* PbZnSSe (R3m, no. 160): GLLB-SC calculated Eg^dir 2.566 eV
* Fe3GaO6 (R3), +0.5% biaxial strain in the (0001) plane: PBEsol magnetization M 0.50 Bohr magnetons per atom
* BaAg2O2 (P-3m1, no. 164): r2SCAN formation energy per atom -1.09 eV atom⁻¹
* ordered Si0.5Ge0.5 (Pmma, no. 51), sheared by +5.4% between the [010] and [100] axes: Tersoff (force field) strain energy 7.963 meV per atom, shear stress 2.203 GPa
* IrCo2 (I4/mcm): PBEsol lattice constant a 5.613 Å, cell length c 4.947 Å, density 13.21 g/cm³, mean nearest-neighbour distance 2.299 Å
* ordered Ta0.375Nb0.625N (Pm, no. 6), at 8 gigapascals: PET-OMAD-S (machine-learned potential) mean atomic volume 10.2 Å³/atom
* CaCu5-type YCo5: PBEsol lattice constant a 4.827 Å, cell length c 3.894 Å, density 8.107 g/cm³, mean nearest-neighbour distance 2.460 Å, shortest Y nearest-neighbour distance 2.787 Å, longest Y bond length in the first coordination shell 3.101 Å; vs experiment: a = 4.94, c = 3.98 Å, density 7.59 g/cm³ (hexagonal)
* Al2Hf2O7 (C2/m, no. 12): HSE06@PBE calculated Eg^dir 5.408 eV
* beta-zinc metaphosphate, biaxial ε∥ = -1%, (001) plane: PET-OMAD-S+D3(BJ) (machine-learned potential) mean atomic volume 12.7 Å³/atom; vs experiment: unstrained ZnP2O6 (Cc): volume 13.17 Å³/atom (293 K, diffraction)
* ZnSiN2 (zinc silicon nitride) (P3m1, no. 156), biaxial ε∥ = +0.75%, (0001) plane: PBE softest optical mode frequency at q = 0 (negative if unstable) 165.2 cm^-1
* ScBN2 (C2/m), +1.2% biaxial strain in the (001) plane: SevenNet-l3i5 (machine-learned potential) mean atomic volume 9.6 Å³/atom
* Zr2Ti4NbN7 (R-3m, no. 166), biaxial ε∥ = +0.5%, (0001) plane: r2SCAN+rVV10 N(E) within ~0.4 eV of EF 0.390 states/eV per atom, strain energy 0.701 meV per atom, average of the two in-plane principal stresses (tension taken as positive) 2.428 GPa
* CsKMgSe2 (P-4m2), on the lattice of CsKMgTe2: PBE0@PBE calculated Eg^dir 2.687 eV
* TiNbRu2 (P4/mmm, no. 123), uniaxial [110] strain of -2.25%: PBE calculated bandgap energy 0.00 eV
* GaS (gallium(II) sulfide), isolated sheet: PBEsol calculated Eg^dir 2.284 eV
* ordered Mg0.5Cd0.25Zn0.25O (P4mm, no. 99): MACE-MPA-0 (machine-learned potential) elastic constant C44 57.98 GPa, Hill-averaged Poisson ratio 0.325, longitudinal sound speed in the polycrystalline material 5.823 km/s, vt (polycrystal) 2.967 km/s, Debye characteristic temperature from elastic data 443.7 K
* YAg3B (Pm-3m), on the lattice of YRh3B: PET-OMat-S (machine-learned potential) Hill shear modulus 63.26 GPa, E_Hill 174.3 GPa, elastic constant C11 411.9 GPa, elastic constant C12 150.9 GPa, elastic constant C44 37.15 GPa, Hill-averaged Poisson ratio 0.378
* WMo3Se2Te6 (Imm2): rVV10 formation energy per atom -0.22 eV atom⁻¹
* ScInCrO5 (Cmc2_1, no. 36): r2SCAN largest local magnetic moment (spin contribution) 2.120 μ_B
* ordered Hf0.5Ti0.5N (P4/nmm, no. 129), keeping the HfScN2 lattice: PBEsol N(E) within ~0.2 eV of EF 0.420 states/eV per atom
* ordered In0.75Ga0.25Se0.75S0.25 (P3m1, no. 156), uniaxial [11-20] strain of +1.6%: PBE+D3(BJ) CBM effective mass 0.07 m0
* Al3P2As (I-4m2, no. 119): PET-OMat-S (machine-learned potential) formation energy per atom -0.57 eV atom⁻¹
* FeCoPtNi (Pmmm), +0.8% biaxial strain in the (001) plane: PBE lattice constant a 3.670 Å, b lattice parameter 3.685 Å, cell length c 3.712 Å, density 12.19 g/cm³, mean nearest-neighbour distance 2.600 Å, shortest Pt nearest-neighbour distance 2.600 Å
* ordered ZnTe0.5S0.25Se0.25 (C2, no. 5), atomic ordering with C2 symmetry: HSE06 (remark: doubtful: it includes the strain energy of another functional's geometry) configurational energy (Amm2 ordering taken as zero) -1.990 meV per atom